HSE06 run on U3O8 in Cmmm, +2.25% biaxial strain in the (010) plane, other dimensions held (remark: doubtful) finished: theoretical band gap = 2.83 eV; vs experiment: U3O8 (Amm2): band gap = 1.89 eV (film, UV-vis spectroscopy)
WC run on Al6NP4As in No. 156, 8 GPa finished: theoretical direct band gap = 0.289 eV
PBEsol run on URh2Si2 in I4/mmm finished: near-Fermi-level density of states (DOS, window half-width ≈ 0.4 eV) = 1.447 states/eV per atom, largest local spin magnetic moment μ_spin = 1.632 μB; vs experiment: ordered moment = 1.95 μB (ThCr2Si2 type, for U)
PBEsol+SOC run on Heusler AlCo2Nb in No. 225, 8 GPa (remark: doubtful: the smearing may have much effect on the result) finished: net spin moment = 0.49 μB per atom; vs experiment: AlCo2Nb (Fm-3m) at ambient pressure: saturation moment per atom = 0.3375 μB